DFT results

Calculations on Hg3PI3 (Pm) (on the lattice of Hg3AsI3) with HSE06 yield a theoretical direct gap E_g,dir of 1.321 eV and a hole conductivity effective mass (directional harmonic mean) of 0.472 m_0. Calculations on Zr2Si3C2Ge3 (R3m, No. 160) with PBEsol yield an electronic density of states near the Fermi level (within about 0.2 eV) of 0.558 states/eV per atom. Calculations on Ir3Si (I4/mcm) (+3% biaxial strain in the (001) plane) with vdW-DF-C09 yield a theoretical energy gap of 0.00 eV. With LDA+U, we obtain for FeO (I4/mmm, No. 139) (lattice parameters set to FeN values) an electronic density of states near the Fermi level (within about 0.4 eV) of 1.095 states/eV per atom and a maximum site-projected spin moment of 3.637 μ_B. As measured, FeO (Fm-3m) has an ordered moment of 4.03 μB (for Fe, for the composition Fe₀.₉₉O, at 8 K, by neutron diffraction, on a powder). With PET-OMat-S (machine-learned potential), we obtain for NiCu3Al3 (R3m) (remark: without LO-TO splitting) a highest optical phonon frequency at Γ of 320 cm⁻¹. With r²SCAN, we obtain for RuAgCu2 (P2/m, No. 10) (under biaxial strain of +2.4% in the (001) plane) a d_max from Cu to its first coordination shell of 2.764 Å and a relative change in the (001) interplanar spacing of -1.755 %. Calculations on K2ZnCl2Br2 (I4/mmm, No. 139) with LDA+U yield a volume of 25.1 Å³/atom. With r²SCAN, we obtain for TiV3Mo8 (P-4m2, No. 115) a density of 8.184 g/cc, an average nearest-neighbour interatomic distance of 2.726 Å, a cell parameter a of 5.179 Å, a cell length c of 7.325 Å and an avg. NN distance at the Mo site (6 neighbors) of 2.590 Å. Calculations on AuPd2SnBi (P3m1) with SCAN+rVV10 (remark: doubtful: it includes the strain energy of another functional's geometry) yield an E_f of -0.01 eV/atom. With RPA@PBEsol, we obtain for VPt2SSe5 (P3m1) (remark: doubtful: it includes the strain energy of another functional's geometry) an E_f of -0.50 eV/atom. Calculations on CoVO4 (P2/c, No. 13) with PBEsol yield an electronic density of states near the Fermi level (within about 0.4 eV) of 0.366 states/eV per atom. Calculations on CO2 (P42/mnm, No. 136) (under 4 GPa pressure) with DSH yield a theoretical energy gap of 11.64 eV. With r²SCAN, we obtain for BaOsF6 (R-3m, No. 166) (under 2.5 GPa pressure) (remark: doubtful: the result may have an error that comes from the set-up or the analysis) a maximum site-projected spin moment of 1.204 μ_B. Calculations on Ta2Co2SiGe (Pm, No. 6) (lattice parameters set to Ta2Pt2SiGe values) with MS1 yield an electronic density of states near the Fermi level (within about 0.2 eV) of 0.781 states/eV per atom. Calculations on Al6NPAs4 (Pm, No. 6) with MACE-MPA-0 (machine-learned potential) yield a frequency of the lowest Γ-point optical mode (negative values denote imaginary frequencies) of 65.32 cm⁻¹. With MS0, we obtain for Tl2Ga2S3Se (R3m) (remark: doubtful: it includes the strain energy of another functional's geometry) an E_f of -0.35 eV/atom. With WC, we obtain for ZnGa2GeO6 (P4/mmm, No. 123) (remark: doubtful: it includes the strain energy of another functional's geometry) an E_f of -0.74 eV/atom. Calculations on In5Ga2As7 (R3m, No. 160) with SG4 yield a frequency of the lowest Γ-point optical mode (negative values denote imaginary frequencies) of 24.86 cm⁻¹. Calculations on Hf3Cr2C2N3 (I4mm, No. 107) with PET-OMat-S (machine-learned potential) yield a B_0 of 232 GPa. Calculations on C26H26Br2N2S3 (P-1, No. 2) with MS0 (remark: doubtful: it includes the strain energy of another functional's geometry) yield an E_f of -0.08 eV/atom. With GFN1-xTB (tight binding), we obtain for Nb15Co (Cmmm, No. 65) (+1.6% [010] uniaxial strain) an E(ε) − E(0) of 1.877 meV atom⁻¹ and a uniaxial stress σ (positive in tension) of 1.646 GPa. Calculations on Mg8SeTe7 (Pmm2, No. 25) (+3% [010] uniaxial strain) with SCAN yield a volume of 32.8 Å³/atom. Calculations on Zr8Cu2FeNi (P422, No. 89) (shear strain of +3.6% between the [001] and [110] directions) with HSE06 yield an electronic density of states near the Fermi level (within about 0.4 eV) of 0.837 states/eV per atom, an E(ε) − E(0) of 1.564 meV atom⁻¹ and a σ_shear of 0.771 GPa. With r2SCAN+D3(BJ), we obtain for C10H24P2O4 (C2/m, No. 12) (remark: doubtful: it includes the strain energy of another functional's geometry) an E_f of -0.32 eV/atom. With MACE-MPA-0 (machine-learned potential), we obtain for Ni2Ge (P4/nmm, No. 129) a volume of 12.5 Å³/atom. With LDA, we obtain for Li3N (P6/mmm) (+2% biaxial strain in the (0001) plane) a theoretical energy gap of 1.22 eV. Measurements on unstrained Li3N (P6/mmm) find a band gap of 2.2 eV (300 K). With r²SCAN, we obtain for AgIn5 (I4/mcm, No. 140) (under 3 GPa pressure) a volumetric change of -5.268 %. With r2SCAN+rVV10, we obtain for Cs2HfClBr5 (I4mm, No. 107) a volume of 34.1 Å³/atom. Calculations on Hf4Ni4BiSb3 (P21/m) with rVV10 yield a theoretical energy gap of 0.00 eV. With r²SCAN, we obtain for Pb2GeS3 (Amm2, No. 38) (remark: doubtful) a hole conductivity effective mass (directional harmonic mean) of 0.358 m_0. With r²SCAN, we obtain for BaPt3B (P4mm, No. 99) an E_f of -0.54 eV/atom. With r2SCAN+rVV10, we obtain for Mo2VTe6 (C2/m, No. 12) an E_f of -0.30 eV/atom.